{"formula": "CsSrGa4H4", "sg": "P2/m", "case": "neutral H vacancy (site 2 of 2), 40-atom cell, from the pure elements", "xc": "DFT (r2SCAN)", "formation enthalpy [eV]": 0.80}
{"formula": "trigonal W3NbS4Se4", "sg": "P3m1", "case": "neutral V_W center (site 3 of 3), 36-atom cell", "xc": "PBE+D3(BJ)", "near-Fermi-level density of states (DOS, window half-width ≈ 0.4 eV) [states/eV per atom]": 0.406}
{"formula": "L12 Ni3Pt", "sg": "Pm-3m", "xc": "DFT-PBE", "near-Fermi-level density of states (DOS, window half-width ≈ 0.2 eV) [states/eV per atom]": 1.604, "DOS spin polarization near EF [%]": -70.88, "maximum site-projected spin moment [μ_B]": 0.763}
{"formula": "trigonal Cs3SbAsI9", "sg": "P3m1", "xc": "HSE06@PBE", "calculated bandgap [eV]": 1.98}
{"formula": "monoclinic TiZrHfGeO8", "sg": "P2", "xc": "DFT-PBEsol", "εs": 17.7}
{"formula": "zinc-blende AlP", "sg": "F-43m", "case": "(110) surface, 11.6 Å film", "xc": "DFT (r2SCAN)", "remark": "doubtful: it includes the strain energy of another functional's geometry", "surface energy per unit area [J m-2]": 1.05}
{"formula": "zinc-blende copper(I) chloride", "xc": "DFT (LDA)", "cell volume per atom [Å^3/atom]": 18.1, "observed": "volume 19.90 Å³/atom (diffraction)"}
{"formula": "InAl2As2Sb", "sg": "Imm2", "case": "(100) surface, 4.2 Å film", "xc": "DFT (LDA)", "remark": "doubtful: it includes the strain energy of another functional's geometry", "surface energy per unit area [J m-2]": 0.64}
{"formula": "germanium carbide", "case": "neutral V_Ge center in a sheet, 32-atom cell", "xc": "DFT-PBE", "work function Φ [eV]": 4.31}
{"formula": "monoclinic AlInO3", "sg": "Cc", "case": "(010) surface plane, 6.1 Å film", "xc": "PBE+D3", "conduction band minimum below the vacuum level [eV]": 4.35}
{"formula": "orthorhombic GaNi2As", "sg": "Pmn2_1", "case": "(100) surface plane, 6.9 Å film", "xc": "PET-OMat-S (machine-learned potential)", "surface energy per unit area [J m-2]": 1.20}
{"formula": "orthorhombic RuSeTe", "sg": "Pmn2_1", "case": "(100) surface plane, 9.9 Å film", "xc": "rSCAN", "conduction band minimum below the vacuum level [eV]": 4.93}
{"formula": "PtCrSb2", "sg": "P-3m1", "case": "(10-10) surface, 3.6 Å film", "xc": "DFT-PBEsol", "work function Φ [eV]": 4.83}
{"formula": "cubic TiZrCaBaO6", "sg": "F-43m", "xc": "DFT (r2SCAN)", "cell volume per atom [Å^3/atom]": 13.2}
{"formula": "rhombohedral WSTe", "sg": "R3m", "case": "2D sheet, 2 layers", "xc": "PBE+D3(BJ)", "remark": "doubtful", "conduction band minimum below the vacuum level [eV]": 5.52}
{"formula": "cubic ZnNi4Zr", "sg": "F-43m", "xc": "DFT-PBEsol", "near-Fermi-level density of states (DOS, window half-width ≈ 0.4 eV) [states/eV per atom]": 0.685}
{"formula": "beta-gallium selenide", "sg": "P6_3/mmc", "case": "2D sheet, 4 layers", "xc": "PBE0@PBE", "conduction band minimum below the vacuum level [eV]": 3.39, "observed": "GaSe (phase not stated): electron affinity 3.35 eV"}
{"formula": "beta-indium monoselenide", "sg": "P6_3/mmc", "case": "2D sheet, 3 layers", "xc": "HSE06@PBE", "ionization potential (IP) [eV]": 5.89}
{"formula": "tetragonal AlInSb2", "sg": "P-4m2", "case": "Ga_Al center, under -2.25% of biaxial strain in the (001) plane, 1 in 8", "xc": "DFT-PBEsol", "lattice parameter along the a axis [Å]": 4.372, "c-axis lattice parameter [Å]": 6.493, "avg. dopant–NN distance (4 neighbors) [Å]": 2.649, "volumetric strain based on volume per atom [%]": -0.073}
{"formula": "beta-yttrium disilicate", "sg": "C2/m", "case": "(110) surface plane, 16.3 Å film", "xc": "HSE06@PBE", "calculated smallest direct gap [eV]": 5.889}
{"formula": "trigonal Al2GaAs3", "sg": "P3m1", "case": "neutral V_As center (next to 4 Al), 24-atom cell", "xc": "HSEsol", "remark": "doubtful", "calculated widest gap in the density of states around EF [eV]": 0.583, "net magnetic moment of the simulation cell (spin only) [μ_B]": 0.500, "maximum site-projected spin moment [μ_B]": 0.036}
{"formula": "BN", "sg": "P-6m2", "case": "sheet, 4 layers", "xc": "rev-vdW-DF2", "average nearest-neighbour interatomic distance [Å]": 1.449, "z_max − z_min of the atomic positions [Å]": 9.795, "average spacing between neighboring layers [Å]": 3.265}
{"formula": "monoclinic cadmium metastannate", "sg": "C2/m", "case": "(100) surface plane, 17.4 Å film", "xc": "DFT (r2SCAN)", "ionization potential (IP) [eV]": 7.12}
{"formula": "trigonal GeSi5C5Sn", "sg": "P3m1", "case": "Ga_Si center (site 1 of 5), 1 in 15", "xc": "DFT (LDA)", "near-Fermi-level density of states (DOS, window half-width ≈ 0.4 eV) [states/eV per atom]": 0.102}